## Zr2N2S (P63/mmc, No. 194)
HSE06 results
magnetization M: 0.00 μB per atom

## Cd3BeS4 (Pmn21)
r²SCAN+rVV10 results
magnetization M: 0.00 μB per atom

## Rb2MnGeCl6 (Fm-3m, No. 225)
r²SCAN+U results
magnetization M: 0.00 μB per atom

## V3Ru2Ir4Ga3 (Imm2, No. 44)
r²SCAN results
magnetization M: 0.00 μB per atom

## NaLi2ScS3 (P3m1)
r²SCAN results
magnetization M: 0.00 μB per atom

## CsPt3Bi (Cmcm, No. 63)
r²SCAN results
magnetization M: 0.00 μB per atom

## NbTe3 (P21/m)
rev-vdW-DF2 results
magnetization M: 0.00 μB per atom

## ReNF5 (P-1, No. 2)
r²SCAN+rVV10 results
magnetization M: 0.00 μB per atom

## CaMgSiH (Pnma, No. 62)
r²SCAN results
magnetization M: 0.00 μB per atom

## (SOCl2)2(Cl2) (P-1)
r²SCAN+D4 results
magnetization M: 0.00 μB per atom

## Rb2CuBr2Cl2 (Cmce, No. 64)
r²SCAN+rVV10 results
remark: the magnetic order is undecided
magnetization M: 0.00 μB per atom

## Hf2Mo3Ge4 (P21/c)
PBE results
magnetization M: 0.00 μB per atom

## FePd (R-3m, No. 166)
r²SCAN results
magnetization M: 1.69 μB per atom
experiment: FePd (alloy, Fm-3m): saturation moment per atom 1.685 μB (magnetic induction)

## double perovskite La2FeCrO6 (R-3)
r²SCAN+U results
magnetization M: 0.20 μB per atom

## Sr2Co2O5 (Cmmm)
r²SCAN+U results
magnetization M: 0.00 μB per atom

## KCd4P3 (P4/mmm)
PBE results
magnetization M: 0.00 μB per atom

## CrO(SO4) (P-1)
r²SCAN+rVV10 results
remark: the magnetic order is undecided
magnetization M: 0.29 μB per atom

## MnTiF8 (C2/m, No. 12)
r²SCAN+U results
magnetization M: 0.00 μB per atom

## Rb3NiO2(O2)2 (P-1, No. 2)
r²SCAN+U results
magnetization M: 0.10 μB per atom

## CsMnHfAsS2 (Cmcm, No. 63)
HSE06 results
magnetization M: 0.00 μB per atom

## SrCr2O4 (P2/c)
r²SCAN+U results
magnetization M: 0.00 μB per atom

## NiCuAl (P-3m1)
r²SCAN results
magnetization M: 0.00 μB per atom

## Cr3FeB2 (F222, No. 22)
r²SCAN results
magnetization M: 0.38 μB per atom

## Ag3FeCl6 (P-31c, No. 163)
r²SCAN+rVV10 results
magnetization M: 0.00 μB per atom

## B2S3Cl2 (P21, No. 4)
r²SCAN+D4 results
magnetization M: 0.00 μB per atom

## VMoP2 (P63/mmc, No. 194)
r²SCAN results
magnetization M: 0.00 μB per atom

## Ba3MgBi2 (I4/mmm, No. 139)
PBE results
magnetization M: 0.00 μB per atom

## MnHf(BO3)2 (R-3)
r²SCAN+U results
magnetization M: 0.00 μB per atom

## Na2H2F3(HF2) (P2, No. 3)
HSE06 results
magnetization M: 0.00 μB per atom

## Be3Al2C3 (P63/mmc, No. 194)
r²SCAN results
magnetization M: 0.00 μB per atom

## B27 HfB
r²SCAN results
magnetization M: 0.00 μB per atom

## ScHf4N5 (C2/m, No. 12)
r²SCAN results
magnetization M: 0.00 μB per atom